Simulation summary

| formula | space group | system | functional | result | expt. |
|---|---|---|---|---|---|
| Tl2SCl4Br2 | I4/mmm | - | DFT-HSE06 | E$_f$ -0.48 eV atom⁻¹ | - |
| ZnCdHg4S2Se4 | Cm | - | DFT-HSE06 | volume 27.1 A^3/atom | - |
| YRhH6 | R-3m | - | DFT-r2SCAN | E$_f$ -0.46 eV atom⁻¹ | - |
| monoclinic C$_6$H$_6$N$_2$O$_5$ | P2$_1$/c, no. 14 | pressure: 1 GPa | r2SCAN+D3(BJ) | volume 9.2 A^3/atom | C6H6N2O5 (P21/c) at ambient pressure: volume 10.14 Å³/atom (150 K, diffraction) |